Computed values

Formula, Space group, Functional, Electronic dielectric permittivity εel (r2SCAN meta-GGA), measured
InGaF₄, Pnma, r²SCAN, 2.80, -
ordered inverse spinel Zn₂SnO₄, P4₁22, r²SCAN, 4.09, "Zn2SnO4 (Fd-3m): electronic permittivity = 4.06 (film, optical reflectance)"
MgZn₃O₄, P6₃mc, r²SCAN, 3.78, -
PbTaO₂N, P3₁, r²SCAN, 7.55, -
CdIn₂SnP₄, I4̄2m, r²SCAN, 10.08, -
GeSi₃₅C₃₆, P3m1, r²SCAN, 6.69, -
Ag₃Sn₅P₆, I4̄3m, r²SCAN, 15.55, -
Cs2AgVTe4, Fddd, r²SCAN, 6.08, -
CuMgBeAlS₄, Pc, r²SCAN, 5.08, -
BaMgO₂, P3₁21, r²SCAN, 3.40, -
Ca4SnSe4S, C2/m, r²SCAN, 6.29, -
MgPdWO₆, P312, r²SCAN, 6.12, -
SrAgSF, P4/nmm, r²SCAN, 4.70, -
LiPtRhO₄, Imma, r²SCAN, 6.13, -
Zn₁₅PdSn₈O₃₂, C2/m, r²SCAN, 4.26, -
Sr₃Mg₄ON₄, P2/m, r²SCAN, 5.13, -
Ac₃AlSe₆, Cmc2₁, r²SCAN, 5.56, -
ZnBeTe₂, Cmmm, r²SCAN, 6.95, -
K2TiGeO5, P4/nmm, r²SCAN, 3.12, -
Ba2ZrNbO6, R-3, r²SCAN, 5.25, -
Be₃BN₃, P6₃mc, r²SCAN, 4.41, -
Li₆Be₂O₅, P1̄, r²SCAN, 2.60, -
CdZnSeS, Pca2₁, r²SCAN, 5.86, -
NaInO₂, R3̄m, r²SCAN, 3.57, -